DFT results

Experimentally, Sn2ZnNa6 (C2/m) has a volume of 28.26 Å³/atom (293 K, diffraction). According to PET-OMat-S (machine-learned potential), Sn2ZnNa6 (C2/m, no. 12) has a mean atomic volume of 29.0 Å³ per atom.